First-principles data

As measured, TiCrP (P-62m) has a volume of 12.96 Å³/atom (diffraction).
Q: What does DFT-PBE give for TiCrP in P-62m?
A: The atomic volume is 12.8 Å3/atom.

Task: estimate the SevenNet-l3i5 (machine-learned potential) result for Ti4Al2CN in P-3m1.
Answer: atomic volume 13.7 Å3/atom

Task: estimate the DFT-PBEsol result for TiNbGe2 in Cmmm.
Answer: atomic volume 16.0 Å3/atom

Q: What does DFT-PBE give for Sb4SeTe5 in Cm?
A: The atomic volume is 33.5 Å3/atom.

When CdCO3 (R-3c) is measured, the volume is 11.39 Å³/atom (diffraction).
Q: What does DFT-PBEsol give for otavite (cadmium carbonate) in R-3c?
A: The atomic volume is 11.5 Å3/atom.

Q: What does DFT-PBEsol give for MgCd2ZnO4 in Pmmm?
A: The atomic volume is 11.5 Å3/atom.

Q: What does Stillinger-Weber (force field) give for HgZnSe2 in P3m1?
A: The atomic volume is 25.3 Å3/atom.

Experiment gives CaO (Fm-3m) a volume of 13.97 Å³/atom (293 K, diffraction).
Q: What does RPBE+D3 give for calcia?
A: The atomic volume is 14.2 Å3/atom.